First-principles data

Formula	Space group	Case	Method	Computed band-gap energy [eV]	observed
As3B4N	P-43m	-	HSE06+D3(BJ)	0.91	-
BiMg6Sb3	Cm	-	LAK	0.27	Mg3Sb1.5Bi0.5 (alloy, trigonal La2O3-type, P-3m1): band gap = 0.28 eV (300 K, FTIR spectroscopy with Kramers-Kronig analysis)
HfSiC2	P3m1	+1% uniaxial strain along [1-100]	HSE06@PBE	2.03	-
rhombohedral perovskite KNbO3	-	+1% uniaxial strain along [0001]	GW (G₀W₀@LDA)	3.66	-